Computed values

When HgMn3S2Te2 [No. 8] (in the unit cell of HgZn3S2Te2) is calculated with HSE06, the net spin moment is 1.87 Bohr magnetons per atom.

We ran PBEsol+SOC on Cu2MnF6 [No. 12] and found that its net spin moment is 0.33 Bohr magnetons per atom.

We ran r2SCAN on Nb2IrCo [No. 166] and found that its net spin moment is 0.01 Bohr magnetons per atom.

When TiMoTaO6 [No. 163] (+3% [11-20] uniaxial strain) is calculated with r2SCAN, the net spin moment is 0.33 Bohr magnetons per atom.

When Ni7Sb [No. 187] is calculated with PBEsol, the net spin moment is 0.22 Bohr magnetons per atom.

We ran HSE06 on HfTiAu2 [C2/m] (+3.6% uniaxial strain along [100]) and found that its net spin moment is 0.41 Bohr magnetons per atom.

When UNi2B2C [No. 139] is calculated with PBEsol+SOC, the net spin moment is 0.00 Bohr magnetons per atom.

When MnPtNiSn [F-43m] (at 4 GPa) is calculated with WC, the net spin moment is 1.00 Bohr magnetons per atom.

We ran r2SCAN on Fe13Ge3 [Pm-3m] (-1.5% uniaxial strain along [111]) and found that its net spin moment is 1.92 Bohr magnetons per atom.

We ran HSE06 on FeCoPd6 [No. 123] (-0.75% isotropic strain within the (001) plane) and found that its net spin moment is 0.98 Bohr magnetons per atom.

We ran HSE06 on CaMnO2 [No. 123] (moments alternating up-down-up-down) and found that its net spin moment is 0.00 Bohr magnetons per atom.

When Ba4NiTaO8 [No. 65] is calculated with PBEsol, the net spin moment is 0.07 Bohr magnetons per atom.

When MnS2 (manganese disulphide) [No. 166] (in the unit cell of TiS2) is calculated with HSE06, the net spin moment is 1.00 Bohr magnetons per atom.

We ran r2SCAN on TaCr2AlC2 [No. 194] and found that its net spin moment is 0.65 Bohr magnetons per atom.

When Ca2FeMoO6 [P4/mmm] (on the lattice of Sr2FeMoO6) is calculated with PBEsol, the net spin moment is 0.33 Bohr magnetons per atom. In experiments on unstrained Ca2FeMoO6 (monoclinic double perovskite, P21/c), the saturation moment per atom is 0.37 μB (ceramic, SQUID magnetometry).

We ran HSE06 on BaOsF6 [No. 166] (pressure: 5 GPa) and found that its net spin moment is 0.25 Bohr magnetons per atom.

When FePt4Pd [No. 123] (parallel spin configuration) is calculated with r2SCAN, the net spin moment is 0.78 Bohr magnetons per atom.

When In2TiFCl4 [No. 123] is calculated with HSE06, the net spin moment is 0.12 Bohr magnetons per atom.

When Sc3CrN4 [No. 13] (in the unit cell of Sc3MoN4) is calculated with r2SCAN, the net spin moment is 0.37 Bohr magnetons per atom.

We ran HSE06 on SnMnS3 [P21/m] and found that its net spin moment is 0.62 Bohr magnetons per atom.

When UPTe [No. 129] is calculated with N12, the net spin moment is 0.54 Bohr magnetons per atom. As measured, UPTe (I4/mmm) has a saturation moment per atom of 0.4567 μB (5 K, spontaneous moment from easy-axis magnetisation).

We ran AM05 on CrCo2Ge [No. 123] and found that its net spin moment is 1.00 Bohr magnetons per atom.

We ran PBEsol on Ru6CoNi3 [No. 99] (-2.4% isotropic strain within the (001) plane) (remark: doubtful) and found that its net spin moment is 0.09 Bohr magnetons per atom.

When NpZn3 [No. 221] is calculated with HSE06 (remark: not the ground state), the net spin moment is 0.00 Bohr magnetons per atom.